DFT results

According to AM05, SrAg2SiSSe3 in P1 has a volume per atom of 24.0 Å³ per atom.
At the GFN1-xTB (tight binding) level, B2NAs in P-4m2 (-1.6% uniaxial strain along [001]) shows a volume per atom of 9.5 Å³ per atom.
According to PET-OMat-S (machine-learned potential), ordered Sr0.5Ca0.5Br in R-3m has a volume per atom of 42.8 Å³ per atom.
According to vdW-DF3-opt1, GaN in P6_3/mmc has a volume per atom of 9.7 Å³ per atom. Experiment gives GaN (P63mc) a volume of 11.52 Å³/atom (diffraction).
At the r2SCAN meta-GGA level, LuMoN3 in Ama2 shows a volume per atom of 14.0 Å³ per atom.
According to DFT (PBEsol), HfScAu8Zn2 in P-1 has a volume per atom of 17.0 Å³ per atom.
At the SevenNet-0 (machine-learned potential) level, BaAuAl2Ge in I4mm shows a volume per atom of 23.0 Å³ per atom.
At the MACE-MPA-0 (machine-learned potential) level, YMn2Cd in R3m shows a volume per atom of 20.1 Å³ per atom.
At the r2SCAN meta-GGA level, AgScZr2 in Pmm2 shows a volume per atom of 21.7 Å³ per atom.
According to r2SCAN+D3(BJ), Sc3InO4Cl2Br2 in Fmm2 has a volume per atom of 19.6 Å³ per atom.
At the r2SCAN-L level, wurtzite BP in P63mc shows a volume per atom of 11.7 Å³ per atom. As measured, BP (F-43m) has a volume of 11.68 Å³/atom (diffraction).
According to r2SCAN meta-GGA, Pt8Ni2ZnHg in I4/mmm has a volume per atom of 14.8 Å³ per atom.
At the MACE-MPA-0 (machine-learned potential) level, Ca2SeH2 in I4/mmm shows a volume per atom of 16.8 Å³ per atom.
According to r2SCAN meta-GGA, RuNiSi2 in Cm has a volume per atom of 12.0 Å³ per atom.
According to r2SCAN meta-GGA, ZnCN2 in R-3m (-2.4% biaxial strain in the (11-20) plane) has a volume per atom of 10.4 Å³ per atom. In experiments on unstrained ZnCN2 (I-42d), the volume is 13.16 Å³/atom (293 K, diffraction).
At the r2SCAN meta-GGA level, inverse Heusler Fe2CoSi in F-43m (+0.75% biaxial strain in the (001) plane) shows a volume per atom of 10.8 Å³ per atom.
At the PET-OMat-S (machine-learned potential) level, WZr3Si3Ge in Pm shows a volume per atom of 17.1 Å³ per atom.
At the HISS level, ScAgGa in P-6m2 shows a volume per atom of 18.6 Å³ per atom.
At the vdW-DF-cx level, Ni3InSn2 in P6/mmm (-1.5% biaxial strain in the (0001) plane) shows a volume per atom of 16.9 Å³ per atom.
According to Stillinger-Weber (force field), Zn4S2SeTe in Pm (-0.8% uniaxial strain along [100]) has a volume per atom of 22.8 Å³ per atom.
According to MACE-MPA-0 (machine-learned potential), ScMg3 in P63/mmc has a volume per atom of 23.1 Å³ per atom.
At the HSE06 hybrid DFT level, HfZr2SiO8 in I-42m (at 10 GPa) shows a volume per atom of 10.2 Å³ per atom.
At the HSE06 hybrid DFT level, CsPSSe2 in Immm (-0.8% uniaxial strain along [100]) shows a volume per atom of 35.7 Å³ per atom.
According to rigid-ion Morse (force field), TiO2 in Fd-3m has a volume per atom of 23.3 Å³ per atom. When TiO2 (P42/mnm) is measured, the volume is 10.38 Å³/atom (diffraction).
According to DFT (PBEsol), SrAl4 in I4/mmm has a volume per atom of 21.8 Å³ per atom.
At the r2SCAN-L level, Mg2PtSi in P6_3/mmc shows a volume per atom of 16.9 Å³ per atom. Measurements on it find a volume of 16.73 Å³/atom (diffraction).
According to DFT (PBEsol), Mo2Ag2Cu in I4mm (at 8 GPa) has a volume per atom of 14.3 Å³ per atom.
According to DFT-LDA, KBC in P-6m2 has a volume per atom of 10.9 Å³ per atom.
According to DFT (PBEsol), BaAl4GeSi2 in P4/mmm has a volume per atom of 21.0 Å³ per atom.
According to DFT (PBEsol), WTiSi2 in Imm2 has a volume per atom of 14.4 Å³ per atom.
According to r2SCAN+rVV10, D022 VNi3 (-0.75% biaxial strain in the (001) plane) has a volume per atom of 10.7 Å³ per atom. As measured, unstrained VNi3 (I4/mmm) has a volume of 11.14 Å³/atom (diffraction).
According to HSE06 hybrid DFT, Cd4HgS4Te in Imm2 (-2% biaxial strain in the (001) plane) has a volume per atom of 27.0 Å³ per atom.